First-principles data

InCd3 (space group Pm-3m)
functional: PBEsol
remark: without LO-TO splitting
ω_max(Γ): 123 cm^-1

anti-Ruddlesden-Popper Ca4Sb2O (space group I4/mmm)
functional: r²SCAN+rVV10
remark: without LO-TO splitting
ω_max(Γ): 353 cm^-1

CsSrClI2 (space group P4/mmm)
functional: MACE-MPA-0 (machine-learned potential)
remark: without LO-TO splitting
ω_max(Γ): 214 cm^-1

KSn2AsBr2 (space group P-6m2)
functional: PBEsol
remark: without LO-TO splitting
ω_max(Γ): 162 cm^-1

AlIn6P5As2 (space group R3m)
functional: GFN1-xTB (tight binding)
remark: without LO-TO splitting
ω_max(Γ): 365 cm^-1

LaYAl2O6 (space group R32), +3.6% uniaxial strain along [11-20], other dimensions held
functional: r²SCAN+D3(BJ)
remark: without LO-TO splitting
ω_max(Γ): 740 cm^-1

AlInCu2S4 (space group P-3m1)
functional: PBE
remark: without LO-TO splitting
ω_max(Γ): 441 cm^-1

NbMoN2 (space group P-6)
functional: SevenNet-l3i5 (machine-learned potential)
remark: without LO-TO splitting
ω_max(Γ): 657 cm^-1

VNb3Ti2N6 (space group P3m1)
functional: SevenNet-l3i5 (machine-learned potential)
remark: without LO-TO splitting
ω_max(Γ): 637 cm^-1

WSi3C4 (space group P3m1)
functional: PET-MAD-S 1.6 (machine-learned potential)
remark: without LO-TO splitting
ω_max(Γ): 861 cm^-1

SnPbTl2IBr5 (space group Pmmm)
functional: MACE-MPA-0 (machine-learned potential)
remark: without LO-TO splitting
ω_max(Γ): 174 cm^-1

2H-WSe2, P = 3 GPa
functional: GFN1-xTB (tight binding)
remark: without LO-TO splitting
ω_max(Γ): 318 cm^-1
observed: WSe2 (P63/mmc) at ambient pressure: highest zone-centre phonon = 310 cm⁻¹ (resonant Raman scattering)